We ran PET-OMat-S (machine-learned potential) on AuPdV (space group Pmmm) and found that its volume is 15.3 Å^3/atom. When Ag2Te2O7 (space group Imma) (-0.75% biaxial strain in the (001) plane) is calculated with MACE-MPA-0 (machine-learned potential), the volume is 13.4 Å^3/atom. We ran GGA-PBEsol on Cu5NiPt4 (space group P4/mmm) (under biaxial strain of +2% in the (001) plane) and found that its volume is 12.8 Å^3/atom. When S4SiZn2 (space group I-42d) is calculated with HSE, the volume is 20.4 Å^3/atom. We ran r²SCAN on chalcopyrite CdGeAs2 (space group I-42d) and found that its volume is 25.3 Å^3/atom. We ran HSEsol on CoNi2Si (space group F-43m) and found that its volume is 10.0 Å^3/atom. When GaNiV (space group P6_3/mmc) is calculated with HSE, the volume is 12.5 Å^3/atom. When PtSnTi (space group P6_3/mmc) is calculated with PET-MAD-S 1.6 (machine-learned potential), the volume is 17.4 Å^3/atom. Experiment gives PtSnTi (F-43m) a volume of 19.48 Å³/atom (diffraction). We ran MS2 on ordered Y2Hf1.5Zr1.5O9 (space group Cm) (7.5 GPa) and found that its volume is 13.4 Å^3/atom. We ran PET-OMat-S (machine-learned potential) on Ga6InP3Sb4 (space group R3m) and found that its volume is 26.8 Å^3/atom. We ran HSE on ordered GaP0.2Sb0.8 (space group I-4) (3 GPa) and found that its volume is 25.7 Å^3/atom. When quicklime (CaO) (under biaxial strain of -2.4% in the (110) plane) is calculated with r²SCAN, the volume is 13.3 Å^3/atom. Experiment gives unstrained CaO (Fm-3m) a volume of 13.92 Å³/atom (300 K, diffraction). We ran rev-vdW-DF2 on CdS4Sc2 (space group R-3m) and found that its volume is 21.0 Å^3/atom. When Na5O4PTe (space group P4/nmm) is calculated with HSE, the volume is 19.0 Å^3/atom. We ran SevenNet-l3i5 (machine-learned potential) on Bi2O6Te (space group Aea2) (under biaxial strain of +0.75% in the (001) plane) and found that its volume is 14.3 Å^3/atom. We ran MACE-MPA-0 (machine-learned potential) on RhSn4 (space group P3121) (-1% biaxial strain in the (11-20) plane) and found that its volume is 23.3 Å^3/atom. We ran r²SCAN on Hf3PtSb2Zr3 (space group P-62m) and found that its volume is 21.6 Å^3/atom. When B2 RuTi is calculated with LDA, the volume is 13.8 Å^3/atom. Experimentally, it has a volume of 14.47 Å³/atom (diffraction). When Ge2N4Si (space group P2_1/m) is calculated with r²SCAN, the volume is 11.7 Å^3/atom. When N2SSbZr4 (space group P-6m2) is calculated with SevenNet-l3i5 (machine-learned potential) (remark: doubtful: it relaxed to a cell whose proportions differ from the given one's by over 8%), the volume is 16.3 Å^3/atom. We ran r²SCAN on BHfZr (space group C2/m) and found that its volume is 16.6 Å^3/atom. We ran rVV10 on C18H12CuS12 (space group P-1) and found that its volume is 12.6 Å^3/atom. Experimentally, C18H12CuS12 (P-1) has a volume of 12.90 Å³/atom (293 K, diffraction). We ran r²SCAN+rVV10 on C18H12Br4 (space group P-1) and found that its volume is 12.5 Å^3/atom. We ran GGA-PBEsol on Mg2NSc (space group R-3m) and found that its volume is 17.3 Å^3/atom.